Crystal & Space group & System & Functional & Result & expt. \\
\hline
YScGaN₃ & No. 156 & biaxial ε_∥ = -0.75%, (0001) plane & DFT-PBEsol & single-crystal elastic constant C13 105.7 GPa; single-crystal elastic constant C33 395.7 GPa; single-crystal elastic constant C44 81.70 GPa; strain energy 1.970 meV atom⁻¹; avg. in-plane stress (+ = tension) -3.390 GPa; Hill-averaged Poisson ratio 0.312 & - \\
TiSiC₂ & No. 156 & - & DFT-PBEsol & single-crystal elastic constant C13 135.9 GPa; single-crystal elastic constant C33 192.0 GPa; single-crystal elastic constant C44 70.88 GPa; Hill-averaged Poisson ratio 0.311; longitudinal acoustic velocity (polycrystalline average) 8.868 km s⁻¹; S-wave velocity of the polycrystalline material 4.646 km s⁻¹ & - \\
TiNbRu2 & P4/mmm & - & DFT-PBEsol & single-crystal elastic constant C13 203.4 GPa; single-crystal elastic constant C33 333.8 GPa; single-crystal elastic constant C44 91.51 GPa; Hill-averaged Poisson ratio 0.342; longitudinal acoustic velocity (polycrystalline average) 6.125 km s⁻¹; S-wave velocity of the polycrystalline material 3.002 km s⁻¹ & - \\
WNb₃ & No. 123 & - & DFT-r2SCAN & single-crystal elastic constant C13 152.3 GPa; single-crystal elastic constant C33 295.4 GPa; single-crystal elastic constant C44 22.96 GPa; direction-averaged ω_p 8.237 eV; intraband plasma frequency ω_p (E ∥ ab) 8.329 eV; ħω_p,c 8.050 eV & - \\
hcp ruthenium metal & No. 194 & - & DFT-PBEsol & single-crystal elastic constant C13 194.8 GPa; single-crystal elastic constant C33 704.6 GPa; single-crystal elastic constant C44 206.0 GPa; Hill-averaged Poisson ratio 0.246; longitudinal acoustic velocity (polycrystalline average) 7.109 km s⁻¹; S-wave velocity of the polycrystalline material 4.126 km s⁻¹ & C13 = 168.2 GPa (hcp, single crystal, 298 K), C33 = 626 GPa (single crystal, 295 K, picosecond acoustics), C44 = 181 GPa (hcp, 300 K), Poisson's ratio = 0.25 (hcp, 298 K, annealed), longitudinal speed of sound = 6530 m/s, or 6.53 km/s (hcp, 293 K), transverse speed of sound = 3740 m/s (hcp) \\
hcp scandium & - & - & DFT-PBEsol & single-crystal elastic constant C13 29.67 GPa; single-crystal elastic constant C33 105.7 GPa; single-crystal elastic constant C44 32.52 GPa; Hill-averaged Poisson ratio 0.250; longitudinal acoustic velocity (polycrystalline average) 5.717 km s⁻¹; S-wave velocity of the polycrystalline material 3.301 km s⁻¹ & C13 = 29.5 GPa (single crystal, 300 K), C33 = 107 GPa (295 K, measured values compiled by Hearmon), C44 = 27.5 GPa (single crystal, 300 K), Poisson's ratio = 0.279 (α), longitudinal speed of sound = 5.57 km/s (polycrystal, transducer transit time), transverse speed of sound = 3.07 km/s (polycrystal, transducer transit time) \\
MoAl₂ & No. 191 & - & DFT-PBEsol & single-crystal elastic constant C13 79.80 GPa; single-crystal elastic constant C33 380.3 GPa; single-crystal elastic constant C44 63.54 GPa; direction-averaged ω_p 4.990 eV; intraband plasma frequency ω_p (E ∥ ab) 4.890 eV; ħω_p,c 5.185 eV & - \\
hcp elemental silver & No. 194 & - & DFT-PBEsol & single-crystal elastic constant C13 78.89 GPa; single-crystal elastic constant C33 190.3 GPa; single-crystal elastic constant C44 27.80 GPa; Hill-averaged Poisson ratio 0.365; longitudinal acoustic velocity (polycrystalline average) 3.926 km s⁻¹; S-wave velocity of the polycrystalline material 1.809 km s⁻¹ & Ag (Fm-3m): Poisson's ratio = 0.367 (isotropic), longitudinal speed of sound = 3.71 km/s (polycrystal), transverse speed of sound = 1.59 km/s (polycrystal, 293 K) \\
hcp magnesium metal & No. 194 & - & DFT-PBEsol & single-crystal elastic constant C13 20.71 GPa; single-crystal elastic constant C33 69.50 GPa; single-crystal elastic constant C44 18.72 GPa; Hill-averaged Poisson ratio 0.274; longitudinal acoustic velocity (polycrystalline average) 6.019 km s⁻¹; S-wave velocity of the polycrystalline material 3.357 km s⁻¹ & C13 = 20.8 GPa (single crystal), C33 = 61.7 GPa (hexagonal, single crystal, 293 K, ultrasonic), C44 = 16.8 GPa (hcp, single crystal, 298 K), Poisson's ratio = 0.29 (isotropic), longitudinal speed of sound = 5790 m/s, or 5.79 km/s (ultrasonic), transverse speed of sound = 3.05 km/s (polycrystal, 295 K) \\
IrCu2 & I4/mmm & - & DFT-PBEsol & single-crystal elastic constant C13 195.2 GPa; single-crystal elastic constant C33 234.1 GPa; single-crystal elastic constant C44 121.8 GPa; direction-averaged ω_p 6.545 eV; intraband plasma frequency ω_p (E ∥ ab) 7.580 eV; ħω_p,c 3.686 eV & - \\
Lu (lutetium) & No. 194 & - & DFT-PBEsol & single-crystal elastic constant C13 23.47 GPa; single-crystal elastic constant C33 100.1 GPa; single-crystal elastic constant C44 34.34 GPa; Hill-averaged Poisson ratio 0.215; longitudinal acoustic velocity (polycrystalline average) 3.043 km s⁻¹; S-wave velocity of the polycrystalline material 1.834 km s⁻¹ & C13 = 28 GPa (hcp, single crystal, 300 K, adiabatic), C33 = 80.9 GPa (295 K, measured values compiled by Hearmon), C44 = 26.8 GPa (295 K, measured values compiled by Hearmon), Poisson's ratio = 0.261 (298 K), longitudinal speed of sound = 2.765 km/s (293 K), transverse speed of sound = 1.574 km/s (293 K) \\
Ga₂AlP₂N & No. 119 & - & DFT-PBEsol & single-crystal elastic constant C13 78.97 GPa; single-crystal elastic constant C33 154.2 GPa; single-crystal elastic constant C44 68.28 GPa; Hill-averaged Poisson ratio 0.273; Vickers hardness (empirical model) 8.503 GPa; longitudinal acoustic velocity (polycrystalline average) 6.748 km s⁻¹ & - \\